Calculated properties

LiHgInPb (space group P2/m) (no spin) was studied in DFT (r2SCAN), where its density equals 9.08 g/cm3, its energy of cohesion equals 1.94 eV/atom and its density of states at the Fermi level equals 0.40 per eV per atom.
Within DFT (r2SCAN), InHg2AgS4 (space group Cm) is found to have a volume of 25.4 Å3/atom.
Hf2LaKS6 (space group C2/m) was studied in DFT (r2SCAN), where its density equals 4.02 g/cm3, its energy above the convex hull of competing phases equals 20 meV per atom and its energy of cohesion equals 5.47 eV/atom.
Within DFT (r2SCAN), colquiriite-type CrCaLiF6 (remark: the magnetic order is undecided) is found to have a highest magnetic moment on any atom of 2.40 μB, a magnetic polarization J of 0.32 T and an energy of the lowest non-ferromagnetic order relative to the ferromagnetic state of 0.0 meV per magnetic atom.
Within DFT (r2SCAN), RuGaMnO6 (space group P4_2nm) is found to have a density of 5.98 g/cm3, an energy above the convex hull of competing phases of 8 meV per atom and an energy of cohesion of 4.91 eV/atom.
Within rev-vdW-DF2, TaAgS3 (space group Cmcm) is found to have a magnetization M of 0.00 μB/atom.
Within DFT (r2SCAN), BiFeO3 (space group Cc) is found to have a highest magnetic moment on any atom of 3.63 μB, a magnetic polarization J of 0.00 T and an energy of the lowest non-ferromagnetic order relative to the ferromagnetic state of -215 meV per magnetic atom. When BiFeO3 (R3c) is measured, the saturation magnetisation is 0.01488 T (film, 298 K, weak ferromagnetism, maximum field 2387 kA/m). When BiFeO3 (perovskite, R3c) is measured, the ordered moment is 3.7 μB (for Fe, neutron diffraction).
Within r2SCAN+U, Fe2MnGeO6 (space group R3) is found to have a volume of 10.2 Å3/atom.
ZnMnGe2O6 (space group C2/c) was studied in r2SCAN+U+rVV10, where its density equals 5.24 g/cm3 and its energy above the convex hull of competing phases equals 38 meV per atom.
Within DFT (r2SCAN), BeH2B2O5 (space group C2) is found to have a volume of 6.5 Å3/atom.
Within DFT (r2SCAN), powellite (MoCaO4) is found to have a density of 4.27 g/cm3 and an energy of cohesion of 5.93 eV/atom. When it is measured, the density is 4.28 g/cm³ (scheelite).
Sb6O13 (space group Cm) was studied in hybrid DFT (HSE06), where its theoretical E_g^dir equals 3.25 eV.
Within a fit to the RPA's screening (on r2SCAN's bands), TlPbI3 (space group Cmcm) is found to have a screening parameter of 1.12 Å⁻¹.
Within r2SCAN+U, VTaO5 (space group Pnma) is found to have a formation energy from the elements of -2.79 eV/atom.
GaSr2GeN (space group P2_1/m) was studied in hybrid DFT (HSE06), where its theoretical E_g^dir equals 1.18 eV.
Cs3LiPb4 (space group P-4m2) was studied in DFT (r2SCAN), where its magnetization M equals 0.00 μB/atom.
Within DFT (r2SCAN), TiS (space group R-3m) is found to have a magnetization M of 0.00 μB/atom.
Zn4RuCe2 (space group P4/nmm) was studied in DFT-PBE, where its density equals 7.95 g/cm3, its energy above the convex hull of competing phases equals -58 meV per atom, its energy of cohesion equals 3.20 eV/atom and its density of states at the Fermi level equals 1.61 per eV per atom.
Within r2SCAN+rVV10, RbS (space group Cmce) is found to have a magnetization M of 0.00 μB/atom.
PdRuRaSb2 (space group P4/nmm) was studied in DFT (r2SCAN), where its formation energy from the elements equals -0.59 eV/atom.
CuTaW2S6 (space group P63/mcm) was studied in r2SCAN+rVV10, where its volume equals 16.9 Å3/atom.
Within DFT (r2SCAN), NbTiS2 (space group P-6m2) is found to have a G of 112 GPa and a Young's modulus of elasticity of 275 GPa.
Within r2SCAN+rVV10, NiFeP (space group P4/nmm) is found to have a magnetization M of 0.00 μB/atom.
Within r2SCAN+rVV10, CoKP (space group P4/nmm) is found to have a density of 2.97 g/cm3, an energy above the convex hull of competing phases of -4 meV per atom, an energy of cohesion of 3.64 eV/atom and a density of states at the Fermi level of 0.51 per eV per atom.
Within DFT (r2SCAN), CoFe3Y2 (space group R-3m) is found to have a volume of 16.4 Å3/atom.
Within DFT (r2SCAN), NiNbSi (space group Pnma) is found to have a formation energy from the elements of -0.76 eV/atom.
BaY2ZnO5 (space group Pnma) was studied in DFT (r2SCAN), where its formation energy from the elements equals -3.16 eV/atom.
Within DFT (r2SCAN), GaNi2Lu2 (space group Immm) is found to have a theoretical VBM–CBM gap of 0.00 eV.
Within HSEsol, NaAlS2 (space group I-42d) is found to have a theoretical VBM–CBM gap of 4.72 eV.
Within an optimally tuned hybrid with spin-orbit coupling, Al2MgTe4 (space group P-42m) is found to have a theoretical VBM–CBM gap of 2.66 eV.
Al4CO4 (space group Cmc2_1) was studied in DFT-PBE, where its density equals 2.67 g/cm3, its energy above the convex hull of competing phases equals -32 meV per atom and its energy of cohesion equals 6.05 eV/atom.
Within DFT-PBE, K3BP2 (space group R-3c) is found to have a volume of 31.3 Å3/atom. In experiments on K3BP2 (C2/c), the volume is 29.20 Å³/atom (diffraction).